PBE0@PBE predicts that W2Mo2S7Se (Pm) has a calculated band gap of 1.92 eV.
PBEsol gives Sr4Hf2ZrTiO12 (P4/m, #83) (remark: doubtful) a CBM effective mass of 0.74 m_e.
TPSS gives an Au_P[0] center in Li2AuP (P-3m1, #164) (+1.2% biaxial epitaxial strain on (0001) (ordered-phase indexing), 72-atom simulation cell) a density of states within about 0.4 eV of the Fermi energy of 0.122 states/eV per atom.
PBE gives InSn3 (I4/mmm, #139) a volume per atom of 27.9 Å³/atom.
LAK predicts that a 2D sheet of CdPSe3 (R-3, #148) (2L) has a hole conductivity effective mass (directional harmonic mean) of 0.608 m_e.
r2SCAN predicts that the (010) facet of K4HfCS6 (Imm2, #44) (11.3 Å thin film) has a VBM depth below vacuum of 5.08 eV.
PBEsol gives substitutional vanadium on the Ta site in TaP (I41md, #109) (1/18 substitution) a substitution energy of 0.45 eV.
PBE predicts that the (10-10) facet of RhRu2 (P-3m1, #164) (11.7 Å thin film) has a density of states within about 0.2 eV of the Fermi energy of 1.310 states/eV per atom.
r2SCAN+D3(BJ) gives a Sb_Se center (site 1 of 2) in KNaLi2Se2 (P4mm, #99) (1/8 substitution) a total magnetization of the cell of 1 μ_B and a largest atomic spin magnetic moment of 0.271 μ_B.
AM05 gives Al3GaTe2Se2 (C2, #5) an enthalpy of formation of -0.21 eV atom⁻¹.
r2SCAN+D3(BJ) predicts that a Cu_i[0] center in Cu2Al3 (P-3m1, #164) (aluminum-rich, 45 atoms/cell) (remark: doubtful) has a formation enthalpy of 0.34 eV.
PBE gives Cd2Zn2SnGe3O12 (R3) a ΔE_mix vs. R3 CdZnSn2O6 and R3 CdZnGe2O6 of 11.56 meV atom⁻¹.
LDA predicts that C substituting for N in HfTaN2 (P-6m2) (1 in 18) has a density of states within about 0.4 eV of the Fermi energy of 0.332 states/eV per atom.
MACE-MPA-0+D3(BJ) (machine-learned potential) predicts that Ca2TiSnO6 (P4/mmm, #123) has an enthalpy of formation of -2.82 eV atom⁻¹.
r2SCAN predicts that ZnCdTeSe (Pmm2, #25) has a max. Γ phonon freq. (computed cell) of 189.1 1/cm and a ΔE_mix vs. P-4m2 Cd2TeSe and P-4m2 Zn2TeSe of 13.21 meV atom⁻¹.
SevenNet-l3i5 (machine-learned potential) predicts that the (010) facet of FeSb2 (Pnnm, #58) (9.6 Å thin film) has an E_surf of 0.73 J m⁻².
LDA gives PtHgSi2 (P-3m1, #164) a volume per atom of 18.3 Å³/atom.
LDA gives Sn2Re2AsS7 (Cm, #8) (intermediate pair configuration) (remark: doubtful: it includes the strain energy of another functional's geometry) a pair interaction energy (negative = attractive) of 0.152 eV.
PBEsol gives the (110) facet of chalcopyrite CdGeAs2 (I-42d, #122) (4.2 Å thin film) a VBM depth below vacuum of 5.35 eV.
SevenNet-l3i5 (machine-learned potential) predicts that the (11-20) facet of LiAuSn (P63/mmc, #194) (4.7 Å thin film) has an E_surf of 0.42 J m⁻².
HSE06@PBE gives the (001) facet of Zn2Te3O8 (C2/c, #15) (17.3 Å thin film) a calculated band gap of 4.82 eV. Experimentally, bulk Zn2Te3O8 (C2/c) has a band gap of 3.75 eV (single crystal, optical absorption).
r2SCAN predicts that an Au_In[0] center in AuAg9In2 (P4/mmm, #123) (24-atom supercell) has an average displacement of first-nearest-neighbor atoms away from the defect site of -0.020 Å and a largest displacement of a host atom of 0.033 Å.
r2SCAN+rVV10 gives a 2D sheet of SnGeS2Se2 (Pm, #6) (4L) (remark: doubtful: the gap is so narrow that the bands may be crossed or inverted) a calculated minimum vertical band gap of 0.199 eV.
PBE gives GaBP2 (P3m1, #156) a calculated minimum vertical band gap of 1.039 eV.
PBEsol predicts that Ga2NP (P3m1, #156) has a density of states within about 0.2 eV of the Fermi energy of 0.088 states/eV per atom.
PBE predicts that a Nb_Mo[0] center in NbMo (Cmmm, #65) (molybdenum-rich, 32 atoms/cell) has a formation enthalpy of 0.24 eV.
rVV10 predicts that a sheet of TiPBr (P3m1) (1 layer) (remark: doubtful) has a conduction band minimum below the vacuum level of 4.36 eV.
PBEsol predicts that a 2D sheet of ordered MoS1.5Te0.5 has a CBM effective mass of 0.76 m_e.
r2SCAN+rVV10 gives Ga3Al3As5Sb (P3m1) a calculated widest gap in the density of states around E_F of 0.297 eV and a calculated occupied-unoccupied gap of 0.297 eV.
PBE gives the (11-20) facet of PtCuAl3 (P3m1, #156) (8.5 Å thin film) an E_surf of 1.17 J m⁻².
PBE+D3(BJ) predicts that a 2D sheet of Bi2Sb2Se3Te3 (Cm, #8) (1-layer slab) has a calculated minimum vertical band gap of 1.207 eV.
PBEsol gives a Ga_Si center (site 4 of 4) in ordered Sn0.1Si0.4Ge0.5 (Cm, #8) (1/12 substitution) a substitution energy of 0.00 eV.